We ran DFT (r2SCAN) on Zr2NbCN2 (I4mm) and found that its formation energy is -1.42 eV per atom.
In experiments on Zn (P63/mmc) at ambient pressure, the resistivity is 5.9 μΩ cm (298 K). When hcp Zn (P63/mmc) (at 10 GPa) is calculated with DFT-PBEsol, the resistivity at 300 K is 5.2 μΩ cm.
We ran DFT (LDA) on CoSn (Pm-3m) and found that its density of states within about 0.2 eV of the Fermi level is 1.072 states/eV per atom, its spin polarisation near the Fermi level is -43.88 %, its largest spin moment on one atom is 0.370 μB, its Drude plasma energy (mean over directions) is 4.773 eV and its resistivity times mean free path, ρλ (mean over directions) is 8.468 10⁻¹⁶ Ω m².
In the lab, CaCd2Sb2 (P-3m1) shows a = 4.649, c = 7.597 Å (diffraction). We ran DFT-PBEsol on CaCd2Sb2 (P-3m1) and found that its lattice constant a is 4.640 Å, its lattice constant c is 7.484 Å, its density is 6.049 g/cm³ and its mean distance to the nearest neighbour is 2.932 Å.
We ran DFT (r2SCAN) on HfRuNiSi2 (I-4m2) and found that its elastic constant C33 is 356.9 GPa, its elastic constant C44 is 97.33 GPa, its Drude plasma energy (mean over directions) is 4.711 eV, its Drude plasma energy (in the basal plane) is 4.033 eV, its Drude plasma energy (along c) is 5.835 eV and its resistivity times mean free path, ρλ (mean over directions) is 12.78 10⁻¹⁶ Ω m².
We ran DFT (r2SCAN) on B2 CaPd and found that its electron-phonon coupling constant λ is 0.131 and its electrons' mean free path at 300 K is 24.87 nm.
When TaVC2 (P-6m2) is calculated with MS2 (remark: doubtful: it includes the strain energy of another functional's geometry), the formation energy is -0.28 eV per atom.
We ran DFT (r2SCAN) on CuAu-ordered GaAlAs2 (P-4m2) (-0.8% uniaxial strain along [001]) and found that its calculated band gap is 1.47 eV.
We ran PBE0 on half-Heusler TiNiGe (F-43m) (at 3 GPa) and found that its calculated smallest direct gap is 2.537 eV.
We ran DFT-PBEsol on CuAu-type NbIr and found that its formation energy is -0.53 eV per atom.
Experiment gives NaInSe2 (R-3m) a volume of 23.79 Å³/atom (diffraction). We ran DFT-PBEsol on NaInSe2 (R-3m) and found that its volume is 23.8 Å³ per atom.
Measurements on CaO (Fm-3m) find a smallest direct gap of 6.88 eV (NaCl structure, 2 K, at X). When CaO is calculated with DFT-PBEsol, the calculated smallest direct gap is 3.923 eV.
In experiments on unstrained SrSe (Fm-3m), the volume is 30.23 Å³/atom (diffraction). When B1 SrSe (+0.75% uniaxial strain along [001]) is calculated with optB86b-vdW, the volume is 30.5 Å³ per atom.
When ScAgO2 (P63/mmc) is calculated with DFT-PBEsol, the hole mass (harmonic mean over directions) is 1.468 m_e.
When Mg4Te3Se (Cm) is calculated with DFT-PBEsol, the mean electron effective mass is 0.20 electron masses.
When IrCu (P4/mmm) is calculated with DFT (LDA) (remark: doubtful: it includes the strain energy of another functional's geometry), the formation energy is 0.29 eV per atom.
When NaYS2 (R-3m) is calculated with DFT (LDA), the elastic constant C33 is 74.59 GPa, the elastic constant C44 is 30.55 GPa, the Poisson's ratio (Hill average) is 0.234, the longitudinal speed of sound in a polycrystal is 5.391 km/s, the transverse speed of sound in a polycrystal is 3.175 km/s and the elastic Debye temperature is 378.5 K.
We ran DFT-PBEsol on CuPd (Pm-3m) (on the lattice of BePd) and found that its mean distance to the nearest neighbour is 2.423 Å and its mean distance from the Cu site to its 8 nearest neighbours is 2.423 Å.
When NbSiC2 (P3m1) is calculated with DFT-PBEsol, the bulk modulus is 200 GPa.
When HfTaC2 (P-6m2) is calculated with optB88-vdW, the density of states within about 0.2 eV of the Fermi level is 0.286 states/eV per atom and the mean Fermi velocity is 6.066 10⁵ m/s.
We ran optB88-vdW on TaWMoC2 (R3m) and found that its calculated band gap is 0.00 eV.
When Ca2N (R-3m) (+0.75% biaxial strain in the (0001) plane) is calculated with DFT-PBEsol, the lowest optical phonon at the zone centre (negative if imaginary) is 168.5 cm⁻¹.
We ran DFT-PBEsol on Zr3TiN4 (Pm-3m) and found that its volume is 11.3 Å³ per atom.
When CdSe (P63mc) is measured, the volume is 28.05 Å³/atom (diffraction). When zinc-blende CdSe (F-43m) is calculated with DFT-PBEsol, the volume is 28.2 Å³ per atom.